## InLi2Pb in P4/mmm, #123
PET-OMAD-S (machine-learned potential) results
softest optical mode frequency at q = 0 (negative if unstable): -33.75 cm-1

## CoCs2S2 in Ibam, #72
PBEsol results
ΔEf: -0.79 eV per atom

## NbSi8W3 in P2/m, #10
PET-OMAD-S (machine-learned potential) results
isotropic shear modulus μ (Hill approximation): 153.8 GPa
aggregate Young's modulus Y (VRH): 367.6 GPa
Poisson's ratio (Hill): 0.195
polycrystalline P-wave velocity: 6.778 km s⁻¹
polycrystalline shear wave velocity: 4.173 km s⁻¹
Debye temperature from elastic constants: 574.1 K

## HfTi3O8 in C222, +3% biaxial strain in the (100) plane, other dimensions held
PBEsol results
average distance from each atom to its closest neighbor: 1.979 Å
shortest bond length from O to its first coordination sphere: 1.950 Å
longest O–X distance (X = first-shell neighbor): 2.119 Å

## As4Cd2GeSn in Aem2, #39
PBEsol results
calculated VBM–CBM gap: 0.00 eV

## AgAl2Co in P4/mmm, #123, lattice fixed to that of CoCuAl2
PET-OMat-S (machine-learned potential) results
remark: without LO-TO splitting
highest Γ-point phonon frequency: 418 cm-1

## Ge2InScTe5 in P3m1, #156, 1 GPa
rev-vdW-DF2 results
average DOS within approximately ±0.2 eV of the Fermi level: 0.428 states/eV per atom

## Li2F in P-3m1
PET-OMat-S (machine-learned potential) results
remark: without LO-TO splitting
highest Γ-point phonon frequency: 493 cm-1

## Ba2SrPb3O9 in Cmmm
PBEsol results
remark: doubtful
average DOS within approximately ±0.4 eV of the Fermi level: 0.100 states/eV per atom

## PbCd2SSe2 in P-3m1
PET-MAD-S 1.6 (machine-learned potential) results
C44: 30.15 GPa
Poisson's ratio (Hill): 0.317
polycrystalline P-wave velocity: 3.687 km s⁻¹
polycrystalline shear wave velocity: 1.908 km s⁻¹
Debye temperature from elastic constants: 220.5 K

## Ga5P2As2Sb in Cm, -1.5% biaxial strain in the (001) plane
HSE06@PBE results
calculated VBM–CBM gap: 1.31 eV

## 6H-SZn in P63mc, #186
HSE06@PBE results
calculated VBM–CBM gap: 3.19 eV
measured: band gap = 3.84 eV (6H)

## cubic antiperovskite CInMn3
PBE results
crystallographic density Dx: 7.902 g/cc
average distance from each atom to its closest neighbor: 2.135 Å
cell length a: 3.943 Å
⟨d⟩ from the In site to its 12 NNs: 2.788 Å
measured: a = 3.997 Å (room-temperature powder XRD)

## GeO8Si2Sn in Pm, #6, 2.5 GPa
PBE results
average volume per atom: 9.4 Å³ per atom

## S9SeSn5, sheet, +3% in-plane biaxial strain
PBE results
remark: doubtful
electron band mass: 0.39 m0

## CSn in R-3m, #166
PBE results
remark: without LO-TO splitting
highest Γ-point phonon frequency: 800 cm-1

## AlAsGa2InP3 in Pm, #6
PBEsol results
cell length a: 6.874 Å
b-axis length: 3.964 Å
lattice parameter c: 6.886 Å
crystallographic density Dx: 4.223 g/cc
average distance from each atom to its closest neighbor: 2.392 Å

## ZnCo2Te4 in Fd-3m
PBEsol results
remark: doubtful: it includes the strain energy of another functional's geometry
ΔEf: -0.20 eV per atom

## β-Si3N4 in P63/m
PBEsol results
electron band mass: 0.49 m0
measured: Si3N4 (amorphous): electron mass = 0.5 m_e (film, approximate value)

## YSc2N3 in Immm
MACE-MPA-0 (machine-learned potential) results
softest optical mode frequency at q = 0 (negative if unstable): 178.1 cm-1

## Cd4SSeTe2 in P4/mmm, #123
LDA results
average volume per atom: 23.7 Å³ per atom

## SSe2Zn3 in I-4m2, #119
Stillinger-Weber (force field) results
average volume per atom: 21.9 Å³ per atom

## CsCl-type CoSi in Pm-3m, #221
TPSS results
average DOS within approximately ±0.2 eV of the Fermi level: 0.726 states/eV per atom
degree of spin polarisation around EF: -61.13 %
highest spin magnetic moment among all atomic sites: 0.676 μB

## HfO8Ti2Zr in C222, #21, +1% equibiaxial strain in (100)
GLLB-SC results
remark: doubtful
electron band mass: 1.10 m0